| compound | symmetry | case | measured | theory | remark | result |
|---|---|---|---|---|---|---|
| AlIn3P4 | No. 6 | - | - | r2SCAN | - | mass per unit volume 4.226 g/cm^3; mean distance to the closest neighbouring atom 2.462 Å; a 6.720 Å; b-axis lattice constant 4.087 Å; lattice constant c 7.087 Å; lattice parameter β (conventional cell) 90.05 deg |
| Cd3S2Se | No. 157 | - | - | r2SCAN0 | - | calculated direct band gap 2.857 eV |
| Ag2CdGeS2Se2 | C2 | - | - | HSE06 | - | average nearest-neighbor distance around Se (CN = 4) 2.599 Å |
| NbNiGe | P63mc | - | - | r2SCAN+rVV10 | - | DOS within ~0.2 eV of EF 0.539 states/eV per atom |
| sinoite (disilicon dinitride oxide) | - | (100) biaxial strain, ε = -0.8% | - | evGW0@PBEsol | - | calculated Eg 7.35 eV |
| CdCuAgSc | No. 216 | - | - | PBEsol | - | E_f -0.22 eV/atom |
| AuCa2N | No. 160 | - | - | HSE06 | - | calculated Eg 1.04 eV |
| ZnMg3O4 | No. 187 | (0001) biaxial strain, ε = +0.75% | - | rigid-ion Morse (force field) | - | energy relative to the unstrained structure 1.012 meV atom⁻¹; half-trace of the in-plane stress tensor (compression negative) 1.900 GPa |
| orthorhombic tin monosulfide | No. 62 | (010) biaxial strain, ε = +1.2% | unstrained SnS (Pnma): volume 24.31 Å³/atom (diffraction) | vdW-DF-cx | doubtful: it relaxed to a cell whose proportions differ from the given one's by over 8% | volume 23.9 A^3/atom |
| Fe6ZnGe | P4/mmm | -0.8% biaxial strain in the (001) plane | - | SevenNet-0 (machine-learned potential) | - | volume 12.2 A^3/atom |
| Sr2OBr2 | No. 72 | - | - | r2SCAN+D3(BJ) | doubtful: it includes the strain energy of another functional's geometry | E_f -2.83 eV/atom |
| NiZn3Ru4P4 | No. 215 | - | - | HSE06 | - | E_f -0.24 eV/atom |
| PtTiCuAl | P42/mmc | - | - | PBEsol | - | DOS within ~0.2 eV of EF 0.583 states/eV per atom; spin polarisation in the vicinity of the Fermi level 46.21 %; Hill-averaged shear modulus GH 52.39 GPa; E_VRH 142.8 GPa; single-crystal elastic constant C11 295.0 GPa; single-crystal elastic constant C12 79.87 GPa |
| Ra4AsP3H4 | R3m | - | - | r2SCAN | - | harmonic average of the effective mass of holes over crystal directions 0.356 m_0; frequency of the highest optical mode at Γ in the computed cell 2219 cm-1; RaAsH–RaPH mixing energy (R3m endmembers as reference) 1.805 meV atom⁻¹ |
| AuSbAs | No. 156 | - | - | HSE06 | - | volume 21.9 A^3/atom |
| GaTiAs | No. 129 | - | - | PBEsol | - | DOS within ~0.2 eV of EF 0.651 states/eV per atom; Drude plasma energy ħω_p averaged over directions 5.154 eV; in-plane Drude plasma frequency 5.360 eV; intraband plasma frequency ωp (E ∥ c) 4.714 eV; mean ρ0 × λ over crystal directions 9.691 10⁻¹⁶ Ω m²; in-plane ρ0 × λ (⊥ c) 9.220 10⁻¹⁶ Ω m² |
| YVB4 | P6/mmm | - | - | PET-OMAD-S (machine-learned potential) | - | volume 9.5 A^3/atom |
| Bi2AgPO6 | No. 10 | - | - | r2SCAN | - | me* 1.58 m_0 |
| Rh5Ta3 | No. 65 | - | - | PBEsol | - | DOS within ~0.4 eV of EF 0.759 states/eV per atom |
| Pb2SiGe3 | No. 8 | under 6 GPa | - | PET-OMat-S (machine-learned potential) | - | volume 26.0 A^3/atom |
| Sb2OSeS | No. 1 | - | - | HSE06 | - | mean distance to the closest neighbouring atom 2.302 Å; Sb-site bond distance averaged over the first neighbor shell 2.389 Å |
| SrRuO3 (SRO) | No. 140 | +2% uniaxial deformation along [001] | unstrained SrRuO3 (orthorhombic distorted perovskite (GdFeO3 type), Pnma): saturation moment per atom 0.28 μB (high-field magnetization) | LDA | - | magnetic moment per atom 0.25 Bohr magnetons per atom |
| POCl | No. 129 | - | - | HSE06+D3 | - | volume 14.6 A^3/atom |
| W5Ta4 | No. 164 | - | - | MACE-MPA-0 (machine-learned potential) | - | K0 312 GPa |